Simulation summary

HSE06 gives Ag2GeS3 (010) (#44) (11.6 Å film) a computed Eg^dir of 1.185 eV. When bulk Ag2GeS3 (Cmc21) is measured, the smallest direct gap is 2.13 eV (powder, UV-vis diffuse reflectance).

HSE06 predicts that LaYTaNbO8 (#5) has a calculated density of 6.715 g/cm^3, an average nearest-neighbour interatomic distance of 1.963 Å, a length of lattice vector a of 7.115 Å, a b lattice parameter of 11.23 Å, a c lattice constant of 5.104 Å and a conventional-cell β of 130.2 degrees.